Simulation summary

When Sc5Bi3O4S8 (space group Imm2) is calculated with LDA, the calculated E_gap is 0.00 eV.
When the (11-20) surface of MgLaCu2Ga2 (space group P-3m1) (8.5 Å film) is calculated with SG4, the DOS near E_F (about ±0.2 eV) is 0.742 states/eV per atom.
When hexagonal molybdenum phosphide is calculated with r2SCAN, the V/N is 14.4 Å³/atom. As measured, it has a volume of 14.35 Å³/atom (diffraction).
We ran r²SCAN+SOC on Pb substituting for Al (site 1 of 2) in D022 VAl3 (space group I4/mmm) (1 in 27) and found that its DOS near E_F (about ±0.4 eV) is 0.243 states/eV per atom.